Formula	Space group	System	Functional	Result	experiment
Sr5V3O13 (strontium vanadium oxide)	No. 147	no spin	r2SCAN+U	volume 15.2 Å³ per atom	-
C2 O2 Zr3	No. 166	-	DFT (r2SCAN)	shear modulus 127 GPa; Young's modulus 320 GPa	-
ordered Sn0.1Ge0.9	No. 4	-	r2SCAN+rVV10	density 5.43 g/cm³; energy above competing phases 32 meV/atom; cohesive energy 3.97 eV/atom	-
PdCdSb (palladium cadmium antimonide)	No. 216	-	DFT (r2SCAN)	volume 21.9 Å³ per atom	-
SrHfN2 (strontium hafnium nitride)	No. 129	(001) face	RPBE	adsorption energy of C by RPBE 2.90 eV	-
1T-SnSe2	-	-	r2SCAN+rVV10	theoretical band gap 0.89 eV	band gap 1.2 eV (300 K, optical absorption)
O8 Re1 Sb1 Si1	No. 20	-	r2SCAN+rVV10	volume 16.1 Å³ per atom	-
intermetallic NaCu4Zn5Sn2(001) slab	No. 127	-	DFT (r2SCAN)	surface energy 0.74 J/m²	-
Mg2ZrO4 (magnesium zirconium oxide)	No. 12	(20-1) face	DFT (r2SCAN)	surface energy 0.99 J/m²	-
Ba2FeS4 (barium iron sulfide)	No. 62	-	r2SCAN+rVV10	density 4.29 g/cm³; energy above competing phases 30 meV/atom; cohesive energy 4.72 eV/atom; states at Fermi level 0.31 per eV per atom	-
SrNb2Se4 (strontium niobium selenide)	No. 35	-	r2SCAN+rVV10	formation energy -1.41 eV per atom	-
Ba3HfO5 (barium hafnium oxide)	No. 123	-	DFT (r2SCAN)	mean surface energy of the equilibrium shape 0.72 J/m²; share of the equilibrium shape on its main form of face 43 %; flatness of the equilibrium shape 1.42; elongation of the equilibrium shape 1; sphericity of the equilibrium shape 0.84; formation energy of a 5 nm particle -3.148 eV per atom	-
Pd2AgH (palladium silver hydride)	No. 63	-	DFT (r2SCAN)	volume 12.4 Å³ per atom	-
YInSe3 (yttrium indium selenide)	No. 160	-	the study of doping limits (r2SCAN+rVV10, against HSE06's band edges)	n-type doping limit below the conduction-band bottom -0.42 eV; p-type doping limit above the valence-band top 0.38 eV	-
C1 N2 Sn1	No. 166	-	r2SCAN+rVV10	formation energy 0.22 eV per atom	-
Be3WN4 (beryllium tungsten nitride)	No. 164	-	DFT (r2SCAN)	theoretical band gap 3.32 eV	-
Ga6 N6 O1 Zn1(11-20) slab	No. 173	-	DFT (r2SCAN)	ionization potential 5.79 eV	-
Co3 Sb1 Te2(110) slab	No. 63	-	DFT (r2SCAN)	surface energy 0.78 J/m²	-
Na2 O3 S1	No. 147	-	DFT (r2SCAN)	volume 13.0 Å³ per atom	volume 13.10 Å³/atom (diffraction)
LaAl3C3 (lanthanum aluminum carbide)	No. 194	-	r2SCAN+rVV10	net magnetic moment 0.00 μB per atom	-
K4ZnAs2	R-3m	(0001) surface	band alignment in G0W0 (on r2SCAN's bands)	ionisation energy by G0W0 3.49 eV; electron affinity by G0W0 at the most stable face 1.53 eV	-
LiCa6LaTi8O24	Pm	-	PBE0	theoretical band gap 4.74 eV	-
B5 Mg1 Na1 Tb1 Zr2	No. 166	-	r2SCAN+rVV10	elongation of the equilibrium shape 1; flatness of the equilibrium shape 4.88; share of the equilibrium shape on its main form of face 68 %; mean surface energy of the equilibrium shape 0.92 J/m²; formation energy of a 5 nm particle -0.568 eV per atom; sphericity of the equilibrium shape 0.63	-
Li4MgSi2 (lithium magnesium silicide)	No. 166	-	r2SCAN+rVV10	net magnetic moment 0.00 μB per atom	-
Ga9Al7O24	R3	-	DFT (r2SCAN)	volume 9.1 Å³ per atom	-
Hf2 N2 O1	No. 73	neutral N vacancy (VN)	DFT (r2SCAN)	change of the net moment by a vacancy 1 μB	-
K2AgVSe4	Fddd	-	r2SCAN+rVV10	density 4.01 g/cm³; cohesive energy 3.55 eV/atom	-
Y20Hf9N32 (yttrium hafnium nitride)	No. 8	-	hybrid DFT (HSE06)	net magnetic moment 0.00 μB per atom	-
CuGaGeTe4	I-4	-	DFT (r2SCAN)	electronic permittivity by r2SCAN 12.52	-
TiInB (titanium indium boride)	No. 164	-	DFT (r2SCAN)	density 6.43 g/cm³; energy above competing phases 45 meV/atom; cohesive energy 5.07 eV/atom; states at Fermi level 0.30 per eV per atom	-
Li2 O16 Sc2 Te1 W3	No. 3	-	DFT (r2SCAN)	bulk modulus 121 GPa	-
Ba5NiBi2	Pnnm	-	r2SCAN+rVV10	largest atomic moment 0.09 μB; magnetisation 0.00 T; size of the spin polarisation at Fermi level 0.00 %	-